Calculated properties

Ca4LaO(BO3)3 (Cm)
functional: PBE0
formation energy: -3.1 eV per atom

orthorhombic CsSc(SeO3)2 (Pnma, #62), structure from r2SCAN relaxation
functional: HSE06 with spin-orbit coupling
calculated band gap: 5.8 eV
experimental value: optical gap = 5.2 eV (298 K, UV-vis diffuse reflectance)

tetragonal RhGa3 (P42/mnm, #136)
functional: r²SCAN0
lattice constant a: 6.449 Å
lattice constant c: 6.498 Å
experimental value: a = 6.481, c = 6.527 Å (powder XRD)

Ba2ZrS4 (I4/mmm)
functional: DFT-PBE
formation energy: -1.9 eV per atom

orthorhombic silicon(IV) selenide
functional: DFT-HSE06
lattice constant a: 6.517 Å
lattice constant b: 11.108 Å
lattice constant c: 5.892 Å
experimental value: a = 5.998 Å (structure determination, on the paper's own axes)

monoclinic K2EuSiSe5 (P21/c, #14)
functional: BLYP
volume: 32 Å³ per atom
experimental value: volume = 28.44 Å³/atom (171 K, diffraction)

full-Heusler LiPd2Ge
functional: HSE06+D3
volume: 13 Å³ per atom

rhombohedral tetraboron carbide
functional: HSE06+D3
bulk modulus: 245 GPa
experimental value: bulk modulus = 247 GPa

pyrite-type nickel disulphide (Pa-3, #205)
functional: DFT-r2SCAN
lattice constant a: 5.696 Å
experimental value: a = 5.68 Å (cubic)

alpha-tungsten monoboride
functional: revPBE
bulk modulus: 335 GPa
experimental value: bulk modulus = 381 GPa (powder, radial X-ray diffraction in a diamond anvil cell to 36 GPa)

chalcopyrite copper gallium ditelluride
functional: DFT-PBEsol
bulk modulus: 56 GPa
experimental value: bulk modulus = 44 GPa (chalcopyrite)

Mn7SiO12 (I41/acd)
functional: DFT-HSE06
formation energy: -2.1 eV per atom
experimental value: formation enthalpy = -4260 kJ/mol (braunite, 298.15 K)

α-KNO3 (Pnma)
functional: DFT-PBE
remark: of the electrons alone, at long wavelengths
refractive index: 1.43
birefringence: 0.166
experimental value: refractive index = 1.335 (at 589 nm, lower of two listed indices), size of the birefringence = 0.172 (niter, single crystal, at 589 nm)

Zn2GeO4 (R-3)
functional: vdW-DF-cx
lattice constant a: 14.279 Å
lattice constant c: 9.539 Å
experimental value: a = 14.27, c = 9.581 Å (diffraction)

orthorhombic barium sulphate (Pnma, #62)
functional: DFT-r2SCAN
remark: of the electrons alone, at long wavelengths
refractive index: 1.65
birefringence: 0.0147
experimental value: refractive index = 1.64 (barite, at 589.3 nm), size of the birefringence = 0.012 (barytes, at 589 nm, gamma minus alpha)

tetragonal yttrium tetraboride (P4/mbm, #127)
functional: DFT (LDA)
volume: 10 Å³ per atom
experimental value: volume = 10.16 Å³/atom (diffraction)